## AgPtSc2 (space group P4/mmm)
r²SCAN results
electric field gradient (EFG) V_zz at platinum nuclei: 6.25 ×10²¹ V/m²
(V_xx − V_yy)/V_zz at the Pt site: 0.00

## NaZn(CO3)(OH) (space group Pc), at 300 K
r²SCAN results
phonon thermal conductivity (κ_ph): 1.7 W/mK
lattice thermal conductivity without isotope scattering: 1.7 W/mK
heat-capacity-weighted anharmonic phonon linewidth as a percentage of frequency: 4.0

## AgCu(BF4)2 (space group P-3m1)
r2SCAN + spin-orbit coupling results
remark: The undoped crystal's own electrons and holes change the coefficient by 10 μV/K or more up to 10¹⁹ per cm³ at 600 K and up to 10²⁰ at 900 K, and the second set's often at heavier doping and lower temperature too. Those values, of which some even have their sign reversed, hang on the gap, and on giving electrons and holes the same relaxation time. r2SCAN usually makes a gap too narrow. HSE06 gives these bands a gap of 3.28 eV; The holes are so heavy that they may hop rather than move in bands, which the calculation assumes
intrinsic σ/τ along the a axis at 600 K: 0.00064 ×10¹⁸ per Ω m s
σ_c/τ (undoped, 600 K): 0.00062 ×10¹⁸ per Ω m s

## Ti2Ag (space group I4/mmm)
PBE0 results
E_form: -0.02 eV/atom
measured: formation enthalpy -6.901 kJ/mol (powder, direct synthesis calorimetry)

## tetragonal TaAs (001) on top of β-Ta2N (10-10)
r2SCAN+rVV10 results
remark: the work of separation and contact potential missed their lab checks
W_sep: 2.48 J m-2
shortest distance across the interface: 2.49 Å
work function of TaAs minus that of Ta2N: -0.01 eV

## BrNNp (space group P4/nmm)
r2SCAN+rVV10 results
distance between the nearest neptunium and nitrogen atoms: 2.25 Å
distance between the nearest neptunium and bromine atoms: 3.20 Å

## As2Se2Te (space group C2/m), tellurium-on-selenium antisite (TeSe), site 4i at 0.14 0 0.97, in the growth that favours it most
r2SCAN+rVV10 with HSE06 band edges results
E_f(q = 0, E_F = E_VBM): -0.01 eV

## AgAuGa2Sr (space group Imm2), 197Au Mössbauer spectroscopy
r²SCAN results
electric quadrupole splitting at the gold nucleus: 2.18 mm/s
electric field gradient (EFG) V_zz at gold nuclei: 20.4 ×10²¹ V/m²
(V_xx − V_yy)/V_zz at the Au site: 0.20